{"compound": "lithium metagermanate", "space_group": "No. 36", "system": "-2.4% (001) biaxial strain, out-of-plane dimension fixed", "method": "PBE+D3", "computed band gap [eV]": 3.9, "experiment": "unstrained Li2GeO3 (Cmc21): optical gap 6.0 eV"}
{"compound": "Li2AsPS6", "space_group": "No. 8", "method": "GW (G₀W₀@PBE)", "computed band gap [eV]": 2.9}
{"compound": "ordered GeS0.5Se0.5", "space_group": "No. 31", "system": "+2.4% (010) biaxial strain", "method": "HSE06@PBE", "computed band gap [eV]": 1.7, "experiment": "unstrained GeS0.5Se0.5 (alloy, Pnma): band gap 1.28 eV (optical absorption)"}
{"compound": "Si2C", "space_group": "Fd-3m", "method": "PBEsol", "computed band gap [eV]": 0.0}
{"compound": "ZnSnO2", "space_group": "No. 99", "system": "at a pressure of 6 GPa", "method": "HSE06@PBE", "computed band gap [eV]": 1.2}
{"compound": "WTaO4", "space_group": "P-421m", "method": "HSEsol", "computed band gap [eV]": 0.0}
{"compound": "Mg2ZnO3", "space_group": "No. 139", "system": "+0.75% (001) biaxial strain", "method": "PBE", "computed band gap [eV]": 2.3}
{"compound": "zinc metasilicate", "space_group": "No. 8", "system": "+2% strain along [001], no Poisson relaxation", "method": "PBEsol", "computed band gap [eV]": 1.0}
{"compound": "ferric chloride", "system": "two-dimensional structure", "method": "PBE", "remark": "not the ground state", "computed band gap [eV]": 0.4}
{"compound": "cubic perovskite KPbCl3", "method": "GW (G₀W₀@PBE)", "computed band gap [eV]": 3.3}
{"compound": "Nb2MoN3", "space_group": "No. 187", "system": "uniaxial [1-100] strain of -1.5%", "method": "PBEsol", "computed band gap [eV]": 0.0}
{"compound": "Ti2WAl5", "space_group": "No. 25", "system": "+2% (001) biaxial strain", "method": "r²SCAN", "computed band gap [eV]": 0.0}
{"compound": "WTeO6", "space_group": "No. 99", "method": "HSE06@PBE", "computed band gap [eV]": 2.4}
{"compound": "soda niter (sodium nitrate)", "system": "+1% strain along [11-20], no Poisson relaxation", "method": "MS2", "computed band gap [eV]": 3.6}
{"compound": "ScCu2AlO4", "space_group": "No. 10", "method": "B3LYP", "computed band gap [eV]": 3.9}
{"compound": "Ba2ZrTiO6", "space_group": "P4/mmm", "system": "+4.5% uniaxial strain along [001], other dimensions held", "method": "r2SCAN+rVV10", "computed band gap [eV]": 2.2, "experiment": "unstrained Ba2ZrTiO6 (alloy, Pm-3m): band gap 3.3 eV (diffuse reflectance)"}